Computed values

TaNb7C8 (P2/m), +2% biaxial strain in the (001) plane | PET-OMat-S (machine-learned potential) | cell volume per atom 11.7 A^3/atom
Ga7AlN8 (Cm), -1.5% uniaxial strain along [010] | GGA-PBE | electron effective mass 0.18 m_e
Zr2TiSnS8 (P2/m) | DFT-LDA | bulk modulus 47 GPa
wurtzite Si₀.₅Ge₀.₅, under biaxial strain of +3.6% in the (0001) plane | vdW-DF-cx (remark: without LO-TO splitting) | top zone-centre optical mode 380 cm-1 [observed: Si0.5Ge0.5 (diamond-type random alloy, Fd-3m): highest zone-centre phonon 490 cm⁻¹ (film, 300 K, Raman scattering)]